Calculated properties

Formula; Symmetry; Case; Functional; Remark; Calculated energy gap [eV]; experiment
FeSrO2; #123; biaxially strained by +2.4% in the (001) plane, cell otherwise fixed; WC; -; 0.00; -
wurtzite ZnTe; -; -; GLLB-SC; -; 1.84; ZnTe (P63mc): band gap = 2.3 eV (nanostructure, micro-photoluminescence of single nanowires at room temperature)
ε-InSe; -; -; HSE03; -; 0.89; band gap = 1.31 eV (4 K, near-band-edge photoluminescence peak)
Nb7Co6; R-3m; +3% biaxial strain in the (0001) plane; RPBE; -; 0.00; -
monoclinic ZrO2; #14; -; PBEsol; -; 3.59; band gap = 5.5 eV
BeZn3S3Se; R3m; -; HSE06; -; 3.11; -
wurtzite GaN; P63mc; -; HSE06; -; 2.94; band gap = 3.4 eV (wurtzite, at Γ)
ordered In0.75Ga0.25N; #160; -; r²SCAN+D4; doubtful: the gap is so narrow that the bands may be crossed or inverted; 0.14; -